Calculations on cubic barium bismuth oxide in Fm-3m with r²SCAN+rVV10 yield an E_form of -2.0 eV/atom.

Calculations on orthorhombic uranium boron carbide in Pnma (compare: structure) with RPBE yield a volume calculated with the RPBE functional of 12.02 Å^3/atom, a formation energy computed using the RPBE functional of -0.433 eV/atom and a largest atomic magnetic moment calculated with the RPBE functional of 0.36 Bohr magnetons.

Calculations on trigonal Hg3TiS2Cl6 in P-3m1 with HSE06 yield a calculated VBM–CBM gap of 3.0 eV.

With r²SCAN+rVV10, we obtain for rhombohedral Zr2CBr2 in R-3m a volumetric mass density of 5.86 g/cm3, a signed distance to the hull of all other phases (positive above) of -119 meV atom⁻¹, a cohesive energy per atom of 5.99 eV/atom and an electronic density of states at the Fermi level N(EF) of 0.23 per eV per atom.

In experiments on Ge2SeS (alloy, Pnma), the band gap is 1.38 eV (polarised absorption and photoreflectance). With HSE06, we obtain for monoclinic Ge2SeS in P2_1/m a calculated VBM–CBM gap of 1.5 eV.

Calculations on rhombohedral Lu2SF4 in R-3m with G0W0 with spin-orbit coupling yield a calculated VBM–CBM gap of 6.1 eV.

Calculations on Tl3Fe5O9 in C2 with r2SCAN yield a calculated smallest direct band-gap energy Eg,dir of 0.78 eV.

Calculations on CdS2O7 in P1 with r2SCAN yield an E_form of -1.4 eV/atom.

With r2SCAN, we obtain for tetragonal NaBaFe2O6 in P4/mmm a net magnetization of 0.8 Bohr magnetons per atom.

Calculations on Pb2Th5O12 in I4/mmm with PBEsol yield an atomic volume of 16 Å^3/atom.

Calculations on monoclinic Rb3(OH)3·2H2O in Cm with r²SCAN+rVV10 yield a net magnetization of 0.0 Bohr magnetons per atom.

Calculations on hexagonal Th7Co3 in P6_3mc with PBE yield a volumetric mass density of 11.74 g/cm3, a signed distance to the hull of all other phases (positive above) of -11 meV atom⁻¹, a cohesive energy per atom of 6.16 eV/atom and an electronic density of states at the Fermi level N(EF) of 1.19 per eV per atom.

Calculations on cubic Sc2PdTe in Fm-3m with PBE yield a maximum magnetic moment on an individual atom of 0.44 Bohr magnetons, a saturation magnetic polarisation Js of 0.21 T, an abs(P(EF)) of 29 % and an E(lowest non-FM order) − E(FM) of 28 meV per magnetic atom.

Calculations on rhombohedral sodium yttrium bromide in R-3 with HSE06 yield a calculated VBM–CBM gap of 5.7 eV.

Calculations on orthorhombic Cs4SrMnSe4 in I222 with PBE yield a maximum magnetic moment on an individual atom of 4.16 Bohr magnetons, a saturation magnetic polarisation Js of 0.00 T and an E(lowest non-FM order) − E(FM) of -2 meV per magnetic atom.

With a learned potential, harmonic, on a structure that the potential relaxed and DFT didn't, we obtain for tetragonal SCl3F3 in I-4 a lowest Γ-point optical phonon frequency from a machine-learned potential (negative if imaginary) of 15 1/cm, a MLIP highest zone-center phonon frequency without the non-analytical correction of 834 1/cm, a lowest phonon frequency at cell-doubling wavevectors from a machine-learning potential (negative if imaginary) of -12 1/cm and a MLIP maximum phonon frequency of 853 1/cm.

In experiments on TlInSe2 (I4/mcm), the smallest direct gap is 1.36 eV (TlSe type, single crystal, forbidden direct transition fit, optical absorption), the band gap is 1.22 eV (single crystal, 300 K, indirect) and the density is 7.18 g/cm³ (tetragonal, single crystal, 293 K). Calculations on tetragonal thallium indium selenide with HSEsol yield a calculated smallest direct band-gap energy Eg,dir of 0.95 eV, a calculated SOC-corrected band gap of 0.74 eV, a volumetric mass density of 7.25 g/cm3 and a signed distance to the hull of all other phases (positive above) of -47 meV atom⁻¹.

Calculations on orthorhombic K2PtP2 in Cmcm with DD-r²SCANH with spin-orbit coupling yield a calculated VBM–CBM gap of 1.3 eV.

With DFT (r²SCAN), we obtain for AgMnO2 in C2/m (start: r²SCAN) a starting DFT (r2SCAN) gap for G0W0 of 0.87 eV.

Calculations on PbFCl-type barium fluoride iodide with G0W0 with spin-orbit coupling yield a calculated VBM–CBM gap of 6.0 eV.

In experiments on EuIrAl4Si2 (P4/mmm), the saturation moment per atom is 0.875 μB (tetragonal ordered KCu4S3-type, single crystal, 2 K, isothermal magnetization). With PBE, we obtain for tetragonal EuIrAl4Si2 in P4/mmm a maximum magnetic moment on an individual atom of 6.71 Bohr magnetons, a saturation magnetic polarisation Js of 0.00 T, an abs(P(EF)) of 0.0 % and an E(lowest non-FM order) − E(FM) of -1 meV per magnetic atom.

With r2SCAN, we obtain for monoclinic Na2Mn(SO4)F2 in C2/m an atomic volume of 13 Å^3/atom.

With r²SCAN+rVV10, we obtain for trigonal Li2BaO2 in P-3m1 an E_form of -2.2 eV/atom.

Calculations on triclinic V3Re5B4 in P1 (no spin) with r2SCAN yield a volumetric mass density of 14.12 g/cm3, a cohesive energy per atom of 6.89 eV/atom and an electronic density of states at the Fermi level N(EF) of 0.52 per eV per atom.